Computed values

As measured, WSi2 (I4/mmm) has a volume of 13.48 Å³/atom (diffraction). When orthorhombic WSi<sub>2</sub> [Cmcm, #63] is calculated with PET-OMAD-S (machine-learned potential), the cell volume per atom is 13.5 A^3/atom.

When Zn replacing Cu (Zn<sub>Cu</sub>) in hexagonal Al<sub>3</sub>Cu<sub>2</sub>PdZr<sub>3</sub> [P-62m, #189] (substituted fraction x = 1/12) is calculated with PBEsol, the substitution energy E<sub>sub</sub> is -0.19 eV.

When the (100) surface of Zn2CdTe3 [Cmc21] (6.6 Å film) is calculated with HSE06, the calculated bandgap is 2.96 eV.

We ran LDA on Sn substituting for Ga in Ag2Ga2Se3Te [C2] (1 in 8) (remark: doubtful: it includes the strain energy of another functional's geometry) and found that its substitution energy E<sub>sub</sub> is 1.25 eV.

We ran HSE06 on a neutral Se self-interstitial (Se<sub>i</sub>) in monoclinic LiHSe [Cc, #9] (supercell size: 72 atoms, reference: pure elements) and found that its energy of formation is 0.93 eV.

When tetragonal Al<sub>10</sub>Co<sub>2</sub>NiTi [I4/mmm, #139] is calculated with MS2, the density of states within about 0.4 eV of the Fermi energy is 0.395 states/eV per atom.

When rhombohedral Al<sub>3</sub>In<sub>2</sub>P<sub>3</sub>Sb<sub>2</sub> [R3m, #160] is calculated with HSE06 (remark: doubtful: the gap is so narrow that the bands may be inverted), the reciprocal of the direction-averaged inverse hole effective mass is 0.210 m₀.

When a neutral Au vacancy in PtAuAl4 [P4/mmm] (24-atom cell, from the pure elements) is calculated with AM05 (remark: doubtful: it includes the strain energy of another functional's geometry), the energy of formation is 2.80 eV.

We ran rMS-RPBEl on the (010) face of orthorhombic ZnRhCa [Pnma, #62] (8.7 Å thick) and found that its calculated bandgap is 0.00 eV.

We ran r²SCAN on a neutral Eu vacancy in Eu2PI [R-3m] (28-atom cell, from the pure elements) and found that its energy of formation is 2.98 eV.

We ran PBEsol on the (010) face of monoclinic ZrIn<sub>2</sub>F<sub>6</sub> [C2/m, #12] (15.5 Å thick) and found that its EA is 3.52 eV.

We ran HSE06 on a neutral Nb antisite on the vanadium site (Nb<sub>V</sub>) in hexagonal VNb<sub>2</sub>TaN<sub>4</sub> [P-6m2, #187] (32-atom simulation cell) and found that its density of states within about 0.4 eV of the Fermi energy is 0.054 states/eV per atom.

We ran r2SCAN+rVV10 on the (10-10) face of rhombohedral Al<sub>4</sub>NiRh<sub>2</sub>Ir [R-3m, #166] (3.6 Å thick) (remark: doubtful: it includes the strain energy of another functional's geometry) and found that its E<sub>surf</sub> is 2.52 J m⁻².

When the (10-10) face of trigonal Pb<sub>2</sub>Ti<sub>6</sub>O [P-3m1, #164] (20.6 Å thick) is calculated with PBEsol, the work function φ is 4.07 eV.

When a neutral Ni monovacancy (V<sub>Ni</sub>) (site 2 of 3) in orthorhombic Ni<sub>5</sub>Si [Pmmn, #59] (24-atom simulation cell) is calculated with HSE06, the density of states within about 0.4 eV of the Fermi energy is 0.306 states/eV per atom, the degree of spin polarisation around E<sub>F</sub> is -27.90 %, the total spin magnetic moment of the cell is 11.59 μB and the highest spin magnetic moment among all atomic sites is 0.868 μB.

We ran rVV10 on rhombohedral Y<sub>2</sub>CI<sub>2</sub> [R-3m, #166] and found that its C<sub>13</sub> is 12.56 GPa, its C<sub>33</sub> is 51.26 GPa, its C<sub>44</sub> is 10.33 GPa and its ν (Hill average) is 0.266.

We ran PBEsol on tetragonal Al<sub>2</sub>Ni<sub>4</sub>Hf<sub>4</sub>SbAs [I-4, #82] (remark: doubtful) and found that its electron band mass is 0.54 m₀.

When Cs2BrClF12 [R-3] is calculated with G0W0+BSE, the lowest direct exciton binding energy is 3.119 eV, the lowest bright exciton energy is 4.989 eV and the RI at 589 nm (incl. excitons) is 1.571.

We ran r²SCAN on the (110) face of tetragonal AlCuAgTi [P4mm, #99] (8.0 Å thick) and found that its mean nearest-neighbor separation is 2.593 Å, its separation of the film's two opposite outermost atomic planes is 6.060 Å and its minimum atomic pair distance r<sub>min</sub> is 2.444 Å.

When a (110) film of MnFe2PdNi2 (about 7 Å thick (on the ordered crystal's own axes), with Pt for the outermost Mn) is calculated with HSEsol, the net spin moment is 1.77 μB/atom.

We ran r2SCAN+D3(BJ)-ATM on the (11-20) face of karelianite (V<sub>2</sub>O<sub>3</sub>) (4.8 Å thick) (remark: doubtful: it includes the strain energy of another functional's geometry) and found that its E<sub>surf</sub> is 1.68 J m⁻².

We ran PBEsol on H replacing O (H<sub>O</sub>) in 3R-CuLaO<sub>2</sub> (substituted fraction x = 1/16) (remark: doubtful) and found that its total spin magnetic moment of the cell is 0.333 μB and its highest spin magnetic moment among all atomic sites is 0.011 μB.

When TiBaO3 (tetragonal, P4mm) is measured, the band gap is 3.2 eV (approximate). When rhombohedral TiBaO<sub>3</sub> [R3m, #160] is calculated with HSE06, the calculated maximum bandgap in the neighbourhood of the Fermi energy is 3.961 eV and the calculated energy of the lowest unoccupied state relative to the highest occupied state is 3.961 eV.

When the (001) surface of AcBr2I [Cmcm] (9.5 Å film) is calculated with HISS, the E<sub>vac</sub> − E<sub>VBM</sub> is 7.76 eV.